DFT results

Task: estimate the HSE result for the (001) surface of ScPtAl (Pnma) (3.8 Å film).
Answer: theoretical band gap 0.00 eV

Task: estimate the HSE result for the (100) face of Hf₄VN₄ (I4/m) (3.4 Å slab).
Answer: theoretical band gap 0.00 eV

Task: estimate the HSEsol result for TaNi₄Ga (C2/m).
Answer: theoretical band gap 0.00 eV

Q: What does HSE give for Al₂C (P3̄m1)?
A: The theoretical band gap is 0.00 eV.

Task: estimate the GGA-PBEsol result for the (100) face of BaSrBiF₂ (I4mm) (8.2 Å slab).
Answer: theoretical band gap 0.00 eV

Q: What does DD-r2SCANH+SOC give for Fr₃HF₂ (P3̄m1)?
A: The theoretical band gap is 5.22 eV.

Task: estimate the HISS result for Cu₈P (I4/mmm).
Answer: theoretical band gap 0.00 eV

Q: What does optB88-vdW give for Li2O (Pnma)?
A: The theoretical band gap is 5.51 eV.
In the lab, Li2O (Fm-3m) shows an optical gap of 6.6 eV (optical absorption).

Task: estimate the HSE result for LaFe₂Si (R3m).
Answer: theoretical band gap 0.00 eV

Task: estimate the HSE result for Mn₂Fe₄CoNiPd₄ (Pmm2).
Answer: theoretical band gap 0.00 eV

Task: estimate the HSE12s result for AgCd₂AlO₄ (I4̄2m).
Answer: theoretical band gap 1.68 eV

Q: What does GGA-PBEsol give for the (010) surface of Sc3RhGaAl2Sn2 (Amm2) (17.9 Å film)?
A: The theoretical band gap is 0.00 eV.